First-principles data

According to r2SCAN meta-GGA, Ti5Nb7Cu2 [P4mm] has a volume of 16.7 A^3/atom. At the DFT (PBE) level, cubic Laves phase TmPt$_{2}$ shows a volume of 18.6 A^3/atom. As measured, it has a volume of 17.97 Å³/atom (diffraction). At the r2SCAN+rVV10 level, Ca2C6P [R-3m] shows a volume of 13.7 A^3/atom. At the r2SCAN meta-GGA level, Ba$_{4}$Cd$_{3}$O$_{4}$S$_{3}$ [P6$_{3}$mc, No. 186] shows a volume of 24.2 A^3/atom. According to DFT (PBE), GdCuZn [Imm2, No. 44] has a volume of 19.4 A^3/atom. At the r2SCAN+rVV10 level, Mg$_{2}$ZrBr$_{6}$ [R3m, No. 160] shows a volume of 25.7 A^3/atom. At the r2SCAN meta-GGA level, TiTa$_{2}$Be$_{2}$ [P4/mbm, No. 127] shows a volume of 13.9 A^3/atom. According to DFT (PBEsol), Cs$_{2}$WO$_{3}$Te [C2/m, No. 12] has a volume of 29.6 A^3/atom. At the r2SCAN meta-GGA level, BeCN$_{2}$ [Pbcm, No. 57] shows a volume of 9.3 A^3/atom. At the r2SCAN meta-GGA level, IrSiP$_{3}$H$_{4}$ [Cm, No. 8] shows a volume of 12.1 A^3/atom. According to r2SCAN+rVV10, CuPt-ordered Ga$_{2}$SbAs [R3m, No. 160] has a volume of 25.5 A^3/atom. According to r2SCAN+rVV10, K$_{3}$Li$_{9}$Bi$_{4}$ [Pm$\bar{3}$m, No. 221] has a volume of 23.0 A^3/atom.